| Crystal | Space group | Case | Method | Remark | Volume per atom [A^3/atom] | expt. |
|---|---|---|---|---|---|---|
| rhombohedral Cd2BiCl | R3m | - | DFT-r2SCAN | - | 34.9 | - |
| tetragonal In4AsSb3 | I-42m | - | PET-OMAD-S (machine-learned potential) | - | 32.9 | - |
| hexagonal Hf3Zr3CoBi2 | P-62m | -0.5% equibiaxial strain in (0001) | DFT-PBEsol | - | 20.9 | - |
| orthorhombic Cs2CdS2 | Ibam | - | DFT-PBEsol | - | 33.8 | - |
| SbCl5 | P21/c | at 4 GPa | r2SCAN+D4 | - | 23.0 | SbCl5 (P21/c) at ambient pressure: volume = 27.27 Å³/atom (diffraction) |
| trigonal MgZnSe2 | P3m1 | [0001] axis strained uniaxially by +4.5% | PET-MAD-S 1.6+D3(BJ) (machine-learned potential) | - | 24.6 | - |
| IrCu4Al2 | R-3m | - | SevenNet-0 (machine-learned potential) | - | 13.4 | - |
| orthorhombic HfZrTi2As2 | Cmcm | - | MACE-MPA-0 (machine-learned potential) | - | 17.3 | - |
| BaSrInVO6 | F-43m | - | DFT-PBEsol | - | 12.9 | - |
| orthorhombic Sr2Co3Ag4 | Fmmm | - | DFT-HSE06 | not the ground state; doubtful | 20.6 | - |
| rhombohedral Ba3Cr2O8 | R-3m | +0.75% equibiaxial strain in (10-10) | DFT-r2SCAN | - | 15.8 | unstrained Ba3Cr2O8 (R-3m): volume = 15.68 Å³/atom (296 K, diffraction) |
| monoclinic GeO2 | P2_1/c | - | PET-OMAD-S (machine-learned potential) | - | 14.2 | GeO2 (P42/mnm): volume = 9.20 Å³/atom (diffraction) |